| Compound | Symmetry | System | Theory | Result | measured |
|---|---|---|---|---|---|
| Pb3SnO | Pm-3m | fixed Ca3SnO cell | hybrid DFT (HSE06) | lowest optical phonon at the zone centre (negative if imaginary) 43.80 cm⁻¹ | - |
| zincblende BeS | F-43m | (110)-plane biaxial strain: +1% | hybrid DFT (HSE06) | lowest optical phonon at the zone centre (negative if imaginary) 558.8 cm⁻¹ | - |
| 2H-MoTe2 | P63/mmc | +2% strain applied along the [11-20] axis | r²SCAN+rVV10 | lowest optical phonon at the zone centre (negative if imaginary) 23.04 cm⁻¹; mean lattice thermal conductivity at 300 K 18.38 W/(m K); lattice thermal conductivity across the c axis at 300 K 26.44 W/(m K); mean lattice thermal conductivity at 300 K with a single isotope of each element 19.68 W/(m K) | unstrained MoTe2 (P63/mmc): thermal conductivity = 2.5 W/(m K) (single crystal, along c, 300 K, TDTR), thermal conductivity = 19 W/(m K) (single crystal, in the basal plane, 300 K, beam-offset TDTR) |
| Cd6S5Se | C222 | - | DFT-PBEsol | lowest optical phonon at the zone centre (negative if imaginary) 45.63 cm⁻¹ | - |
| SiF4 | I-43m | at a pressure of 2 GPa | PET-OMat-S+D3(BJ) (machine-learned potential) | lowest optical phonon at the zone centre (negative if imaginary) 148.5 cm⁻¹ | - |
| NaGeO6I | P312 | (0001)-plane biaxial strain: -2% | PET-OMat-S (machine-learned potential) | lowest optical phonon at the zone centre (negative if imaginary) 144.6 cm⁻¹ | - |
| ordered Sn0.75Si0.25O2 | R-3 | - | rigid-ion Morse (force field) | lowest optical phonon at the zone centre (negative if imaginary) 110.0 cm⁻¹ | - |
| RuWO5 | Amm2 | - | DFT-PBEsol | lowest optical phonon at the zone centre (negative if imaginary) 64.60 cm⁻¹ | - |
| In4Al3As2Sb5 | R3m | +1% strain applied along the [0001] axis | MACE-MPA-0 (machine-learned potential) | lowest optical phonon at the zone centre (negative if imaginary) 21.83 cm⁻¹ | - |
| CdMg5S4Te2 | P3m1 | - | DFT-PBEsol | lowest optical phonon at the zone centre (negative if imaginary) 22.88 cm⁻¹ | - |
| Sc3Pt2Al | Immm | (001)-plane biaxial strain: -3% | DFT-PBEsol | lowest optical phonon at the zone centre (negative if imaginary) 62.20 cm⁻¹ | - |
| CsI2 | C2/m | (100)-plane biaxial strain: +1% | DFT (r2SCAN) | lowest optical phonon at the zone centre (negative if imaginary) 13.26 cm⁻¹; mean electronic relative permittivity 3.981; long-wavelength refractive index (mean over directions) 1.995 | - |